Computed values

Formula  Space group  System  Method  Remark  Result  measured
Na7VO6  R3  -  PBE+U  -  maximum local spin moment 0.000 Bohr magnetons  -
tetragonal La3Ti2N3O4  I-4m2  -  PBEsol0  -  theoretical electronic band gap 2.92 eV  -
corundum-type indium oxide  -  -  LAK  doubtful  reciprocal of the direction-averaged inverse hole effective mass 1.694 m₀  -
tetragonal MoCrNi2  P4/mmm  -  WC  doubtful  theoretical electronic band gap 0.00 eV  -
tetragonal ordered Sc0.6Ga0.4N  I4/mmm  +2% biaxial strain in the (100) plane  PET-MAD-S 1.6 (machine-learned potential)  -  total energy per atom referenced to zero strain 12.42 meV atom⁻¹; average of the two in-plane principal stresses (tension taken as positive) 9.126 GPa  -
tetragonal TaNbSe5  I4mm  -  revPBE  -  cell volume per atom 41.1 Å^3/atom  -
Ag5SbS4  Cmc21  -1% biaxial strain in the (010) plane  PBEsol  -  total energy per atom referenced to zero strain 0.577 meV atom⁻¹; average of the two in-plane principal stresses (tension taken as positive) -0.166 GPa  -
Hf2TiVN4  P2/m  -1.6% biaxial strain in the (001) plane  PBE  -  magnetic moment per atom 0.00 Bohr magnetons per atom  -
rhombohedral HfSiC2  R3m  +0.5% uniaxial strain along [1-100]  PBEsol  doubtful  electron band mass 0.46 m₀  -
rutile TiO2  P42/mnm  -1.5% biaxial strain in the (001) plane  r2SCAN  -  lowest zone-center optical phonon frequency (negative if imaginary) 107.2 cm-1  -
orthorhombic TlBiI4  Cmmm  -  PBE  -  reciprocal of the direction-averaged inverse hole effective mass 0.414 m₀  -
tetragonal PdNi2GeSi2  P4mm  at 4 GPa  r²SCAN+SOC  -  density of electronic states g(E) within roughly 0.4 eV on either side of the Fermi level 0.269 states/eV per atom  -
trigonal WSSe  P3m1  -  GFN1-xTB (tight binding)  -  theoretical minimum direct energy gap 1.545 eV  WSSe (alloy, P63/mmc): optical gap = 1.77 eV (1 layer, micro-photoluminescence peak)
thenardite (sodium sulfate)  -  -  LDA  doubtful  reciprocal of the direction-averaged inverse hole effective mass 3.904 m₀  -
cubic ordered AlSb0.25P0.75  P-43m  -  PBE+D3(BJ)  -  E_f -0.40 eV per atom  -
YAlSe3  R-3c  -  revTPSS  doubtful: it includes the strain energy of another functional's geometry  energy per atom referenced to the Imma structure 12.28 meV atom⁻¹  -
cubic TaCd3  Pm-3m  -0.5% biaxial strain in the (001) plane  r2SCAN  -  density of electronic states g(E) within roughly 0.2 eV on either side of the Fermi level 0.350 states/eV per atom; average Fermi velocity 5.581 10⁵ m/s; total energy per atom referenced to zero strain 0.586 meV atom⁻¹; average of the two in-plane principal stresses (tension taken as positive) -0.815 GPa  -
rhombohedral TaNb2TiN4  R3m  -  PBE  -  cell volume per atom 10.5 Å^3/atom  -
orthorhombic Fe2PtNi  Pmmm  +4.5% biaxial strain in the (010) plane  revPBE  -  magnetic moment per atom 1.69 Bohr magnetons per atom  -
monoclinic BiSb3Te6  Pm  -3% uniaxial strain along [010]  PBE+D3(BJ)  -  a-axis lattice constant 7.517 Å; cell parameter along the b axis 4.170 Å; lattice parameter c 10.46 Å; ρ 7.027 g/cm3; mean nearest-neighbour distance 3.024 Å; shortest center-to-vertex distance in the Sb coordination polyhedron 2.983 Å  -
MgO  Fm-3m  -1.5% uniaxial strain along [111]  PBEsol+D3(BJ)  -  electron band mass 0.35 m₀  -
Sr2TiSnO6  P4/mmm  at 2 GPa  vdW-DF-C09  doubtful  reciprocal of the direction-averaged inverse hole effective mass 1.237 m₀  -
rhombohedral SrSc2HfO6  R32  -  SevenNet-0 (machine-learned potential)  -  cell volume per atom 12.9 Å^3/atom  -
open-framework Si (Si24)  Cmcm  -  PBE  -  bulk modulus B_0 78 GPa  bulk modulus = 91 GPa (powder, synchrotron X-ray diffraction in a diamond anvil cell)
trigonal ordered Sn0.5Si4.5C  P3  +2% biaxial strain in the (0001) plane  GFN1-xTB (tight binding)  -  cell volume per atom 18.7 Å^3/atom  -
orthorhombic AuSn8Sb  C222  +1.5% biaxial strain in the (010) plane  BLYP  doubtful: it relaxed to a cell whose proportions differ from the given one's by over 8%  density of electronic states g(E) within roughly 0.2 eV on either side of the Fermi level 0.603 states/eV per atom; total energy per atom referenced to zero strain 1.589 meV atom⁻¹; average of the two in-plane principal stresses (tension taken as positive) 0.503 GPa  -
orthorhombic Na2ScMnF7  Ima2  -  PBE+U  -  theoretical gap between occupied and unoccupied bands at the sampled k-points (may overestimate the band gap, reported as 0 below 0.1 eV) 3.60 eV  -
orthorhombic ordered In0.2Ga0.8As  Imm2  -  PBE  -  cell volume per atom 24.9 Å^3/atom  -
monoclinic ordered In0.125Ga0.375Al0.5N  Cm  -  r2SCAN  -  electron band mass 0.25 m₀  -
tetragonal silica  I-4m2  -  PBEsol  -  E_f -2.86 eV per atom  SiO2 (alpha, P3121): formation enthalpy = -910.94 kJ/mol, or -3.1471 eV/atom (298 K)
hexagonal W5Ge3  P63/mcm  +2.25% biaxial strain in the (0001) plane, other dimensions held  PBEsol  -  mean nearest-neighbour distance 2.585 Å; shortest center-to-vertex distance in the W coordination polyhedron 2.572 Å; distance from tungsten to the furthest atom in its first coordination sphere 3.281 Å  -
orthorhombic ordered Si0.5Ge0.5  Pmma  +2.4% biaxial strain in the (100) plane, other dimensions held  WC  without LO-TO splitting  top zone-centre optical mode 462 cm-1  Si0.5Ge0.5 (diamond-type random alloy, Fd-3m): highest zone-centre phonon = 490 cm⁻¹ (film, 300 K, Raman scattering)